Simulation summary

AlNa₃F₆ (R3, No. 146); r2SCAN; atomic volume: 11.9 Å³/atom [experiment: AlNa3F6 (P21/c): volume 11.74 Å³/atom (diffraction)]